{"compound": "orthorhombic Co1 Nb1 Si1", "space_group": "No. 62", "method": "r2SCAN+rVV10", "volume [Å³ per atom]": 13}
{"compound": "orthorhombic germanium monosulfide", "space_group": "No. 62", "method": "r2SCAN+D4", "volume [Å³ per atom]": 21, "experiment": "volume 20.48 Å³/atom (diffraction)"}
{"compound": "PbCd6O8", "space_group": "Fm-3m", "method": "DFT-r2SCAN", "volume [Å³ per atom]": 14}
{"compound": "orthorhombic Cu2 Pd1 Se1", "space_group": "No. 63", "method": "DFT-r2SCAN", "volume [Å³ per atom]": 15}
{"compound": "orthorhombic C1 O1 Zr4", "space_group": "No. 30", "method": "DFT-r2SCAN", "volume [Å³ per atom]": 16}
{"compound": "LiLaBi", "space_group": "P63/mmc", "method": "r2SCAN+rVV10", "volume [Å³ per atom]": 27}
{"compound": "La3N2Cl3", "space_group": "Cmcm", "method": "r2SCAN+rVV10", "volume [Å³ per atom]": 23}
{"compound": "orthorhombic Mg5 Zn2", "space_group": "No. 72", "method": "DFT-r2SCAN", "volume [Å³ per atom]": 20}
{"compound": "Li3Zn(CO3)(PO4)", "space_group": "P21", "method": "DFT-r2SCAN", "volume [Å³ per atom]": 10}
{"compound": "BaSrGdBiO6", "space_group": "P-1", "method": "r2SCAN+rVV10", "volume [Å³ per atom]": 16}
{"compound": "LiNbO3-type MgTiO3", "space_group": "R3c", "method": "DFT-r2SCAN", "volume [Å³ per atom]": 10, "experiment": "MgTiO3 (R-3): volume 10.25 Å³/atom (diffraction)"}
{"compound": "monoclinic Pa2 S6 V1", "space_group": "No. 14", "method": "r2SCAN+rVV10", "volume [Å³ per atom]": 20}
{"compound": "orthorhombic Al4 Se3", "space_group": "No. 58", "method": "r2SCAN+rVV10", "volume [Å³ per atom]": 22}
{"compound": "perovskite KZnF3", "space_group": "Pm-3m", "method": "DFT-r2SCAN", "volume [Å³ per atom]": 13, "experiment": "volume 13.29 Å³/atom (diffraction)"}
{"compound": "orthorhombic Dy1 Ni1 Si1", "space_group": "No. 62", "method": "DFT-r2SCAN", "volume [Å³ per atom]": 17}
{"compound": "rhombohedral Al1 C1 Fe3", "space_group": "No. 166", "method": "DFT-r2SCAN", "volume [Å³ per atom]": 11}
{"compound": "orthorhombic Cd2 Pt1 Sr1", "space_group": "No. 63", "method": "r2SCAN+rVV10", "volume [Å³ per atom]": 24}
{"compound": "corundum-type indium oxide", "space_group": "No. 167", "method": "DFT-HSE06", "volume [Å³ per atom]": 13, "experiment": "volume 12.61 Å³/atom (diffraction)"}
{"compound": "monoclinic Ni5 O8", "space_group": "No. 12", "method": "r2SCAN+U", "volume [Å³ per atom]": 9}
{"compound": "hexagonal Au1 Sb3 Zr5", "space_group": "No. 193", "method": "DFT-r2SCAN", "volume [Å³ per atom]": 22}
{"compound": "hexagonal Ba1 Ga1 Ge1", "space_group": "No. 187", "method": "DFT-r2SCAN", "volume [Å³ per atom]": 28}
{"compound": "tetragonal Ag1 Al1 Mg2 Te4", "space_group": "No. 121", "method": "HSEsol", "volume [Å³ per atom]": 31}
{"compound": "orthorhombic Li9 Mg3 Zn2", "space_group": "No. 71", "method": "r2SCAN+rVV10", "volume [Å³ per atom]": 18}
{"compound": "RbTlSe3", "space_group": "Cmc21", "method": "DFT-r2SCAN", "volume [Å³ per atom]": 32}